DFT results

orthorhombic perovskite TcSrO3 [Pnma, #62] by DFT (r2SCAN) -> mean Bader basin volume (Sr) 15.5 Å³, mean Bader basin volume (Tc) 10.2 Å³, mean Bader basin volume (O) 12.0 Å³
MgIn2B2O6 [P-1, #2] by DFT (r2SCAN) -> hole mass (at 3° from b) 1.2 m_e, hole mass (at 21° from the normal to the bc plane) 2.6 m_e, hole mass (at 16° from the normal to the ab plane) 11 m_e
SrY2In3 [P4/mmm] by DFT (r2SCAN) -> unscreened plasma energy of free electrons 3.64 eV, least unscreened plasma energy over polarisations 2.37 eV, lowest plasmon 11.80 eV, plasmonic quality −ε1/ε2 at 633 nm 0.22, sunlight absorbed by an opaque piece 40 %, daylight through a 10 nm film 22 %
U3Fr2S6 [C2/m, #12] by r2SCAN+rVV10 -> states at Fermi level with spin-orbit coupling 0.45 per eV per atom
C9H3Cl2NO2S [C2/c, #15] by r2SCAN+rVV10 -> volume 12.7 Å³/atom [measured: volume 13.11 Å³/atom (120 K, diffraction)]
Ag5RbSe3 [P4/nbm, #125] by DFT (r2SCAN) -> formation energy -0.39 eV/atom
Al2Cu4MnSc [P4/mmm, #123] by DFT (r2SCAN) -> reflectance (450 nm) 39 %, reflectance (550 nm) 47 %, reflectance (633 nm) 59 %, reflectance (650 nm) 61 %
PdNiSc2 [P4/mmm, #123] by DFT (r2SCAN) (remark: metallic, and in good metals electrons carry most of the heat) -> bulk over shear modulus 2.69, longitudinal sound speed 5.31 km/s, transverse sound speed 2.65 km/s, mean sound speed 2.97 km/s, Debye temperature 346 K, minimum lattice thermal conductivity 0.90 W/(m K)
CuPdTa3 [I4mm, #107] by DFT (r2SCAN) (remark: metallic, and in good metals electrons carry most of the heat) -> bulk over shear modulus 2.67, longitudinal sound speed 4.60 km/s, transverse sound speed 2.30 km/s, mean sound speed 2.58 km/s, Debye temperature 304 K, minimum lattice thermal conductivity 0.80 W/(m K)
C20H20Cu5N6O14 [P-1, #2] by hybrid DFT (HSE06) -> theoretical band gap 3.85 eV
Y5Sb4Te [Immm, #71] by r2SCAN+rVV10 -> theoretical band gap 0.00 eV
Ta2PaLiO8 [C2/m, #12] by DFT (r2SCAN) -> energy above hull 83 meV/atom, cohesive energy 7.06 eV/atom, density 7.93 g/cm³, formation energy with spin-orbit coupling -3.188 eV/atom
Cu2LaSb2 [Cmcm, #63] by DFT (r2SCAN) -> field gradient Vzz (La) 0.81 ×10²¹ V/m², field gradient's asymmetry (La) 0.48, quadrupole coupling size (La) 4.05 MHz, highest NQR line (La) 0.848 MHz
Y2Pt4P3 [I-4m2] by DFT (r2SCAN) -> plasma frequency 2.92 eV, rms Fermi velocity 4.61 ×10⁵ m/s, resistivity times mean free path 31.3 ×10⁻¹⁶ Ω m², lowest plasma frequency 1.10 eV, highest plasma frequency 3.49 eV, resistivity times mean free path along best axis 22.1 ×10⁻¹⁶ Ω m²
GaAgSrGe2 [I-4m2, #119] by DFT (r2SCAN) -> field gradient Vzz (Ga) -5.90 ×10²¹ V/m², field gradient's asymmetry (Ga) 0.00, quadrupole coupling size (Ga) 24.4 MHz, highest NQR line (Ga) 12.2 MHz, field gradient Vzz (Ge) -8.52 ×10²¹ V/m², field gradient's asymmetry (Ge) 0.00
Ga4Zn7Y3 [C2/m, #12] by DFT (r2SCAN) -> electrons per atom (filled shells, Y 4d) 2.5, band centre from the Fermi level (filled shells, Y 4d) -2.45 eV, electrons per atom (filled shells, Zn 3d) 9.9, band centre from the Fermi level (filled shells, Zn 3d) -7.70 eV, electrons per atom (filled shells, Ga 4s) 1.4, band centre from the Fermi level (filled shells, Ga 4s) -6.86 eV